DFT results

Crystal; Space group; Method; Cell volume per atom [Å3/atom]; experimental value
chalcopyrite CuGaS2; -; B3LYP; 19.9; volume = 18.72 Å³/atom (diffraction)
Fe13Sn2; P-1; r²SCAN; 12.9; -
TiV2GaC2; P63/mmc; r²SCAN; 11.3; -
Pd5Hg2In; I4/mmm; r²SCAN; 16.7; -
columbite-type MgO6V2; Pbcn; r²SCAN; 10.1; MgO6V2 (C2/m): volume = 11.28 Å³/atom (diffraction)
AgLa3Ru; Cmcm; r²SCAN+rVV10; 29.0; -
Cd2SeTe; R3m; r²SCAN+rVV10; 31.4; -
geikielite (MgO3Ti); -; HSE; 10.2; volume = 10.25 Å³/atom (diffraction)
C15 NaPt2; -; r²SCAN; 17.6; volume = 17.45 Å³/atom (diffraction)
MgO3Zr; R-3; r²SCAN+rVV10; 11.5; -
Gd2O5Zr; Pnma; r²SCAN; 14.8; -
CaGe2Ru2; I4/mmm; r²SCAN; 18.1; -